First-principles data

## ordered RuGa0.5Al0.5 in No. 123
PET-OMAD-S (machine-learned potential) results
B_0: 207 GPa

## ordered BeAl0.5Ga1.5O4 in No. 6
GGA-PBEsol results
remark: doubtful: it includes the strain energy of another functional's geometry
ΔE_f: -2.36 eV per atom

## GdNiSi in P4/nmm
PET-OMat-S (machine-learned potential) results
ΔE_f: -0.76 eV per atom

## ordered W0.5Mo0.5Se1.5Te0.5 in No. 156, neutral W vacancy (V_W), 24-atom cell, from the pure elements
r2SCAN+rVV10 results
remark: doubtful: it includes the strain energy of another functional's geometry
E_f: 3.27 eV

## GeSi3C3Sn in Pm
GGA-PBE results
unit cell dimension a: 5.343 Å
lattice constant b: 3.229 Å
c-axis lattice parameter: 13.52 Å
density: 4.437 g cm⁻³
average distance from each atom to its closest neighbor: 1.992 Å
β (conventional cell): 90.11 deg

## chalcopyrite MgSiP2 (110) surface, 16.2 Å film
GGA-PBE results
IP: 5.44 eV

## YAP (AlYO3), (100) facet, 5.3 Å film
revPBE results
calculated smallest valence-to-conduction band gap at the same k-point: 3.312 eV

## SnTiS4 in No. 12, freestanding sheet, 3 layers
PBE+D3(BJ) results
remark: doubtful
work function: 6.35 eV

## Zn6SeS2Te3 in No. 157
GGA-PBE results
m_h* (harmonic average over directions): 0.214 m_e
modulus of rigidity (Hill average): 24.73 GPa
VRH Young's modulus: 63.84 GPa
highest phonon frequency at q = 0 for the cell used in the calculation: 282.0 cm⁻¹
mixing energy relative to Zn2SeTe and Zn2STe in the P3m1 structure: -1.203 meV per atom

## CuPt-ordered In0.5Ga0.5P, neutral Ga vacancy (V_Ga), 28-atom cell
r²SCAN results
avg. 1NN radial relaxation around the defect (+ outward, − inward): -0.668 Å
maximum atomic displacement in the host lattice: 2.249 Å

## SrAg4AsSb in R3m, Ge substituting for As, 1 in 4
DFT-LDA results
remark: doubtful: it includes the strain energy of another functional's geometry
substitution energy E_sub: 0.51 eV

## Hg3Se2Te in Imm2
GGA-PBE results
average volume per atom: 32.8 Å³/atom

## ordered Hf0.5Zr0.5GeO4 in No. 82, N atom occupying an O lattice site (N_O) (site 2 of 2), 1 in 16
HSE06@PBE results
calculated largest E_g near the Fermi energy: 2.705 eV
calculated gap between the highest occupied and lowest unoccupied levels: 2.579 eV
total spin moment per cell: 1 μB
largest local magnetic moment (spin contribution): 0.274 μB

## PtS2 in No. 164, freestanding sheet, 1 layer
rVV10 results
remark: doubtful: it includes the strain energy of another functional's geometry
ΔE_f: -0.35 eV per atom

## TlNi2S2 (100) surface in No. 139, 7.4 Å film
GGA-PBE results
calculated VBM–CBM gap: 0.00 eV
experimental value: bulk TlNi2S2 (ThCr2Si2-type tetragonal, I4/mmm): band gap 0 eV (metallic, no gap)

## 3R-NbS2 in No. 160, freestanding sheet, 2 layers
r2SCAN+rVV10 results
density of states within about 0.2 eV of the Fermi energy: 0.906 states/eV per atom

## SnSi2Ge3 in No. 119
GGA-PBEsol results
ΔE_f: 0.06 eV per atom

## InSb3Se3Te3, neutral antisite Te on the Se sublattice (Te_Se) (site 2 of 3) in a sheet, 20-atom cell
GGA-PBEsol results
calculated largest E_g near the Fermi energy: 0.423 eV
calculated gap between the highest occupied and lowest unoccupied levels: 0.423 eV

## TaTi3Si4 in Pmmm, neutral Ta-on-Ti antisite (site 2 of 3), 32-atom cell, from the pure elements
LAK results
remark: doubtful: it includes the strain energy of another functional's geometry
E_f: 0.64 eV

## ordered In0.5Ga0.5 in No. 221
GGA-PBE results
remark: doubtful: it includes the strain energy of another functional's geometry
ΔE_f: 0.06 eV per atom

## chalcopyrite ZnGeP2 (110) surface in No. 122, 5.8 Å film
PBE0@PBE results
IP: 6.20 eV

## Th2SiGe, (010) film, about 12 Å thick (on the ordered crystal's own axes)
GGA-PBEsol results
density of states within about 0.2 eV of the Fermi energy: 0.908 states/eV per atom

## GeSi2N4 in No. 122, neutral Si vacancy (V_Si), 28-atom cell
GGA-PBE results
total spin moment per cell: 4 μB
largest local magnetic moment (spin contribution): 0.446 μB

## Nb2SC MAX phase, P atom occupying a C lattice site (P_C), 1 in 8
GGA-PBEsol results
substitution energy E_sub: 0.76 eV

## 4H-SnS2, freestanding sheet, 5 layers
PET-OMAD-S+D3(BJ) (machine-learned potential) results
cleavage energy E_cl: 0.53 J/m²

## β-Si3N4 (0001) surface in No. 176, 7.3 Å film
GGA-PBE results
remark: doubtful: it includes the strain energy of another functional's geometry
surface energy: 2.69 J/m²
experimental value: Si3N4 (phase not stated): mean surface energy 1.8 J/m² (clean powder)

## In2GaNAs2 in Imm2, (100) surface, 3.9 Å film
SevenNet-l3i5 (machine-learned potential) results
surface energy: 0.27 J/m²

## CsHClF in Ima2, (010) surface, 3.4 Å film
DFT-LDA results
IP: 6.51 eV

## Zr4YLa3O14 in No. 166
SevenNet-0+D3(BJ) (machine-learned potential) results
remark: doubtful: the cell and its end members may not have kept one structure
mixing energy relative to La2Zr2O7 and Y2Zr2O7 in the Fd-3m structure: 2.914 meV per atom

## Mn3As2 (010) surface in No. 12, 3.5 Å film
r²SCAN results
density of states within about 0.2 eV of the Fermi energy: 0.692 states/eV per atom
spin polarization around the Fermi energy: -35.01 %
largest local magnetic moment (spin contribution): 3.513 μB

## ordered Si0.5Ge0.5 in No. 166, Sn atom occupying a Ge lattice site (Sn_Ge) (next to 4 Ge), 1 in 16
r²SCAN results
unit cell dimension a: 3.946 Å
c-axis lattice parameter: 38.64 Å
average bond length at the dopant site (4 nearest neighbors): 2.549 Å
relative change in volume per atom: 1.487 %

## ordered In0.5Ga0.5Se in No. 123, neutral In vacancy (V_In), 32-atom cell
r²SCAN results
density of states within about 0.4 eV of the Fermi energy: 0.338 states/eV per atom